{"compound": "ramsdellite titanium dioxide", "method": "WC", "calculated band gap [eV]": 2.56, "observed": "TiO2 (phase not stated): band gap 3.12 eV (300 K)"}
{"compound": "Ba2PdO4", "space_group": "Cmmm", "method": "SCAN+rVV10", "formation energy from the elements [eV/atom]": -1.93}
{"compound": "Co4Zn", "space_group": "I4/m", "system": "at 8 GPa", "method": "PBEsol", "mean density of states in a window of roughly ±0.2 eV centred on EF [states/eV per atom]": 1.120, "spin polarization near the Fermi level [%]": -64.56, "largest atomic spin magnetic moment [μB]": 1.492}
{"compound": "V2PdN", "space_group": "P63/mmc", "method": "mBEEF", "cell volume per atom [Å³ per atom]": 11.4}
{"compound": "corundum V2O3", "space_group": "R-3c", "system": "-1% biaxial strain in the (10-10) plane", "method": "r2SCAN", "net spin moment [μB/atom]": 0.80}
{"compound": "Cd7S5Te2", "space_group": "R3m", "method": "Stillinger-Weber (force field)", "remark": "without LO-TO splitting", "maximum zone-center phonon frequency (no LO-TO splitting) [1/cm]": 368}
{"compound": "MgHgZn2Te3Se", "space_group": "Cm", "method": "PBEsol", "hole effective mass (harmonic mean over directions) [m₀]": 0.188, "Hill shear modulus [GPa]": 17.72, "aggregate Young's modulus Y (VRH) [GPa]": 47.16, "highest phonon frequency at q = 0 for the cell used in the calculation [1/cm]": 285.5, "alloy formation enthalpy from the I-42m parent compounds MgHgZn2Se4 and MgHgZn2Te4 [meV atom⁻¹]": 7.350, "polycrystalline Poisson's ratio ν (Hill average)": 0.330}
{"compound": "Cs5AgO2Te", "space_group": "P4/mmm", "method": "PBEsol", "remark": "doubtful", "hole effective mass (harmonic mean over directions) [m₀]": 1.602}
{"compound": "InAlP2", "space_group": "P-4m2", "system": "+1.5% biaxial strain in the (100) plane", "method": "PBEsol", "remark": "doubtful", "mean electronic dielectric constant ε∞": 9.687, "direction-averaged n(0)": 3.112, "observed": "InAlP2 (alloy, F-43m): refractive index 2.9251 (film, at 1735.21 nm, spectroscopic ellipsometry at 1.735 µm)"}
{"compound": "SrSe3", "space_group": "Pc", "method": "PBEsol", "lowest Γ-point phonon frequency excluding acoustic modes (imaginary reported as negative) [1/cm]": 36.14}
{"compound": "TaIr2Ni", "space_group": "P4/mmm", "method": "LDA", "cell volume per atom [Å³ per atom]": 13.7}
{"compound": "K2TeO4 (potassium tellurate)", "space_group": "I-42m", "method": "PBEsol", "formation energy from the elements [eV/atom]": -1.41}
{"compound": "wurtzite CdS", "space_group": "P63mc", "system": "+0.5% biaxial strain in the (11-20) plane", "method": "PBEsol on HSE06 bands with spin–orbit coupling", "electron mobility (directional average, 300 K) [cm² V⁻¹ s⁻¹]": 389.3, "mean electron mobility in the plane of strain at 300 K [cm² V⁻¹ s⁻¹]": 389.0, "μe,⊥(300 K) along the strain-plane normal [cm² V⁻¹ s⁻¹]": 389.8, "μh (300 K, directional average) [cm² V⁻¹ s⁻¹]": 26.64, "mean in-plane hole mobility at 300 K (plane of strain) [cm² V⁻¹ s⁻¹]": 20.40, "hole mobility μ⊥ at 300 K (perpendicular to the strain plane) [cm² V⁻¹ s⁻¹]": 39.13, "observed": "unstrained CdS (P63mc): hole mobility 0.005 m²/(V s) (300 K, pure); unstrained CdS (wurtzite, P63mc): electron mobility 340 cm²/(V s)"}
{"compound": "Sr2CaBN3", "space_group": "P4/mmm", "method": "LDA", "cell volume per atom [Å³ per atom]": 15.6}
{"compound": "Fe2CuAl3", "space_group": "P4/mmm", "system": "-1.5% uniaxial strain along [110]", "method": "LDA", "net spin moment [μB/atom]": 0.05}
{"compound": "Fr2Mn2BrCl5", "space_group": "Amm2", "method": "r2SCAN+rVV10", "remark": "not the ground state", "largest atomic spin magnetic moment [μB]": 4.543}
{"compound": "ScO2 (scandium dioxide)", "space_group": "P-1", "method": "r2SCAN", "length of lattice vector a [Å]": 3.483, "unit-cell edge length b [Å]": 5.237, "c-axis lattice parameter [Å]": 6.076, "mass per unit volume [g/cm^3]": 3.892, "average nearest-neighbor distance [Å]": 1.906, "shortest bond length from Sc to its first coordination sphere [Å]": 2.036}
{"compound": "Ca2Zn2GeSn", "space_group": "P-6m2", "method": "PET-OMat-S (machine-learned potential)", "lowest Γ-point phonon frequency excluding acoustic modes (imaginary reported as negative) [1/cm]": -63.24}
{"compound": "GaSiP", "space_group": "R3m", "method": "PBEsol", "elastic tensor component C33 [GPa]": 193.6, "elastic tensor component C44 [GPa]": 46.52, "polycrystalline Poisson's ratio ν (Hill average)": 0.235, "estimated Vickers hardness (empirical correlation) [GPa]": 8.381, "longitudinal sound speed in the polycrystalline material [km/s]": 6.717, "aggregate shear-wave velocity VS [km/s]": 3.951}
{"compound": "MoRu2Ni2", "space_group": "I4mm", "system": "+4.5% shear strain between [001] and [110]", "method": "vdW-DF3-opt2", "mean density of states in a window of roughly ±0.2 eV centred on EF [states/eV per atom]": 1.201}
{"compound": "Ag4ICl3", "space_group": "Pm-3m", "method": "PET-OMAD-S (machine-learned potential)", "formation energy from the elements [eV/atom]": -0.36}
{"compound": "CsLi2Sb", "space_group": "Amm2", "method": "CAM-B3LYP", "calculated band gap [eV]": 3.46}
{"compound": "Mg3Ti3In2", "space_group": "Amm2", "method": "PBEsol", "mean density of states in a window of roughly ±0.2 eV centred on EF [states/eV per atom]": 0.762}
{"compound": "BaPt3Ag2", "space_group": "P6/mmm", "system": "on the lattice of BaPt3Cu2", "method": "r2SCAN", "mean density of states in a window of roughly ±0.2 eV centred on EF [states/eV per atom]": 0.448}